Calculated properties

TaW3Mo2 in Cmm2
functional: DFT (PBEsol)
atomic volume: 15.8 Å3/atom

CuZn2Al in Pmmn
functional: optB86b-vdW
atomic volume: 14.1 Å3/atom

ZnCd3Se3Te in Cm, #8, under 4.5 GPa pressure
functional: hybrid DFT (HSE06)
atomic volume: 26.8 Å3/atom

Zn6ZrO8 in Fm-3m
functional: SevenNet-l3i5 (machine-learned potential)
atomic volume: 11.3 Å3/atom

Cd5ZnMgTe7 in Cm, #8, under 3 GPa pressure
functional: hybrid DFT (HSE06)
atomic volume: 32.0 Å3/atom

Co4MoMn3 in I4/mmm, #139
functional: MACE-MPA-0 (machine-learned potential)
atomic volume: 11.7 Å3/atom

indium(II) telluride in R3m, #160
functional: r2SCAN+D4
atomic volume: 36.3 Å3/atom
experimental value: InTe (Fm-3m): volume = 29.22 Å³/atom (diffraction)

CsLiCdTe2 in I-4m2
functional: DFT (PBEsol)
atomic volume: 32.6 Å3/atom

InTi2HfC in P4/mmm, #123
functional: DFT (PBEsol)
atomic volume: 15.9 Å3/atom

CaReF6 in R-3, +2% biaxial strain in the (11-20) plane
functional: DFT (PBEsol)
atomic volume: 18.6 Å3/atom

YScP in I4/mmm
functional: hybrid DFT (HSE06)
atomic volume: 20.9 Å3/atom

YAl2 in P6/mmm, -2% biaxial strain in the (0001) plane
functional: DFT-LDA
atomic volume: 19.6 Å3/atom

Sr2Ru2NiIrAs4 in C222, -2.4% biaxial strain in the (010) plane
functional: rev-vdW-DF2
atomic volume: 19.6 Å3/atom

FrBe2BO3F2 in R32, +2% biaxial strain in the (0001) plane
functional: BEEF-vdW
atomic volume: 15.1 Å3/atom

distrontium stannate in Cmce, #64, -2% (100) biaxial strain
functional: r2SCAN+D3(BJ)
atomic volume: 14.4 Å3/atom

Hg2Mn2SeTe3 in P3m1, #156
functional: DFT (PBEsol)
remark: not the ground state
atomic volume: 31.0 Å3/atom

ordered Rb0.5K0.5O3 in C2/m, #12
functional: MACE-MPA-0 (machine-learned potential)
remark: doubtful: it relaxed to a cell whose proportions differ from the given one's by over 8%
atomic volume: 18.9 Å3/atom

Ti4CN3 in Cmmm, #65
functional: DFT-LDA
atomic volume: 9.3 Å3/atom

ScBi2O4F in C2/m, #12
functional: r2SCAN+D3(BJ)-ATM
atomic volume: 13.5 Å3/atom

2H-Si0.5Ge0.5, under 1 GPa pressure
functional: GFN1-xTB (tight binding)
atomic volume: 22.9 Å3/atom

MgZnGeSiP4 in I-4
functional: r2SCAN+D3(BJ)-ATM
atomic volume: 20.2 Å3/atom

magnesium fluosilicate in Fm-3m, #225
functional: DFT (PBEsol)
atomic volume: 12.4 Å3/atom

MgAlGaSnAs4 in I-4
functional: PET-MAD-S 1.6 (machine-learned potential)
atomic volume: 25.2 Å3/atom

TiZr2HfO8 in I-42m, #121
functional: DFT (PBEsol)
atomic volume: 10.9 Å3/atom